DFT results

- La<sub>3</sub>YAs<sub>4</sub> [Cmmm, orthorhombic]: WC density of states N(E) averaged over approximately E<sub>F</sub> ± 0.2 eV 0.100 states/eV per atom
- Rh<sub>3</sub>Ga [Pm-3m, cubic]: MACE-MPA-0 (machine-learned potential) V/N 14 Å³/atom
- CsNaCdO<sub>2</sub> [C2/m, monoclinic]: HSE06 computed bandgap energy 2.5 eV
- L12 TiPd<sub>3</sub> [Pm-3m, cubic]: EAM (force field) V/N 16 Å³/atom; vs measured: volume = 13.94 Å³/atom (diffraction)
- Ti<sub>3</sub>Nb<sub>2</sub>Pd [P4/mmm, tetragonal]: PBEsol bulk modulus 155 GPa
- LaTiNO<sub>2</sub> [I2<sub>1</sub>2<sub>1</sub>2<sub>1</sub>, orthorhombic]: MACE-MPA-0 (machine-learned potential) V/N 13 Å³/atom
- potassium tantalum oxide [Pm-3m, cubic]: WC V/N 13 Å³/atom; vs measured: volume = 12.69 Å³/atom (298 K, diffraction)
- nitrogen(IV) oxide [Im-3, cubic]: HSE06+D3 (remark: doubtful: two programs disagree under rVV10) lattice constant a 7.834 Å; vs measured: a = 7.753 Å (100 K, diffraction)
- BeHgS<sub>2</sub> [I-42d, tetragonal]: PBEsol min. optical phonon freq. at Γ (imag. as negative) 44.66 cm^-1, average ε<sub>∞</sub> 7.481, static refractive index n(0) averaged over directions 2.735
- CuAl<sub>3</sub>P<sub>2</sub>Se<sub>2</sub> [P-4m2, tetragonal], +2% biaxial strain in the (001) plane: PBEsol computed bandgap energy 0.8 eV
- SrSe<sub>2</sub> [C2/c, monoclinic]: DD-r2SCANH+SOC computed lowest direct bandgap 1.707 eV
- YAgSSe [Cmm2, orthorhombic]: PBEsol V/N 22 Å³/atom